DFT results

In experiments on RuZn3 (I4/mmm), the volume is 13.80 Å³/atom (293 K, diffraction). Within r2SCAN, intermetallic RuZn3 (Pm-3m) is found to have a volume of 13 Å³ per atom.
Within PBEsol, the indium molybdenum fluoride InMoF6 (Imma) is found to have a density of 3.21 g/cm³.
Na4CuMn5O10 (C2/m) was studied in r2SCAN, where its formation energy equals -1.9 eV per atom.
the cerium rhodium germanide CeRhGe2 (Cmcm) was studied in PBE, where its largest atomic moment equals 0.54 μB, its magnetisation equals 0.00 T, its size of the spin polarisation at Fermi level equals 0.0 % and its lead of parallel spins over the best other order equals -3 meV per magnetic atom.
Within r2SCAN, the potassium manganese vanadium fluoride K2MnVF6 (Fm-3m) is found to have a volume of 14 Å³ per atom.
Within r2SCAN+U, Fe3O4F (P-1) is found to have a largest atomic moment of 3.90 μB, a magnetisation of 0.64 T and a lead of parallel spins over the best other order of -252 meV per magnetic atom.
Within r2SCAN, CeFe4Ni8 (I4/mmm) is found to have a density of 8.64 g/cm³, a cohesive energy of 4.77 eV/atom and a states at Fermi level of 0.781 per eV per atom.
Within r2SCAN+U, the lithium chromium chloride Li2CrCl4 (C2/c) is found to have a formation energy of -1.8 eV per atom.
Within r2SCAN, Pb2BrClF2 (P21/m) is found to have a shear modulus of 19 GPa and a Young's modulus of 50 GPa.
GeN2H2 (Fdd2) was studied in r2SCAN, where its shear modulus equals 26 GPa and its Young's modulus equals 62 GPa.
CuFe2O2F4 (P21/c) was studied in r2SCAN, where its volume equals 11 Å³ per atom.
the gold molybdenum fluoride Au3Mo2F20 (P4/m) was studied in r2SCAN+U, where its formation energy equals -1.9 eV per atom.
Within r2SCAN, the potassium zinc arsenide KZn4As3 (Cmcm) is found to have a formation energy of -0.4 eV per atom.
the barium chromium arsenide BaCrAs (P4/nmm) was studied in r2SCAN+rVV10, where its volume equals 26 Å³ per atom.
La2Ti4O11 (C2/m) was studied in r2SCAN+U, where its formation energy equals -3.5 eV per atom.
Within the learned potential PET-OMat (on structures that it relaxed and DFT didn't), the thallium terbium fluoride TlTbF6 (Amm2) (ion: F, by: vacancy) is found to have a migration barrier for F by vacancies, by a learned potential of 0.21 eV and a migration barrier for F by vacancies in all three directions, by a learned potential of 0.32 eV.
intermetallic CeRu4Al3 (Im-3m) was studied in r2SCAN, where its density equals 8.70 g/cm³, its energy above competing phases equals 54 meV/atom, its cohesive energy equals 5.57 eV/atom and its states at Fermi level equals 0.45 per eV per atom.
the titanium vanadium boride TiVB3 (Pmma) (temperature: 1600) was studied in PET-MAD, by classical dynamics at 300 K, where its linear thermal expansion at 300 K in dynamics under a universal potential equals 9.8 10⁻⁶/K.
Within r2SCAN, Li3AsSe4 (Pmn21) is found to have a density of 3.55 g/cm³, an energy above competing phases of 15 meV/atom and a cohesive energy of 3.05 eV/atom.
Within r2SCAN+U, Ba3VO3(BO3) (P21) is found to have a density of 5.26 g/cm³ and an energy above competing phases of 26 meV/atom.
Within r2SCAN+U, BaFeSi4O10 (P21212) (remark: the magnetic order is undecided) is found to have a largest atomic moment of 3.39 μB, a magnetisation of 0.21 T and a lead of parallel spins over the best other order of 0.0 meV per magnetic atom.
the lithium manganese bismuth phosphide Li5Mn2BiP2 (I4/mmm) was studied in r2SCAN+rVV10, where its density equals 4.09 g/cm³, its energy above competing phases equals 35 meV/atom, its cohesive energy equals 3.13 eV/atom and its states at Fermi level equals 0.11 per eV per atom.
TiIF3 (Cmcm) was studied in r2SCAN+D4, where its magnetic moment equals 0.0 μB per atom.
Within r2SCAN+U, the bismuth cobalt fluoride BiCo2F9 (C2) is found to have a bulk modulus of 24 GPa.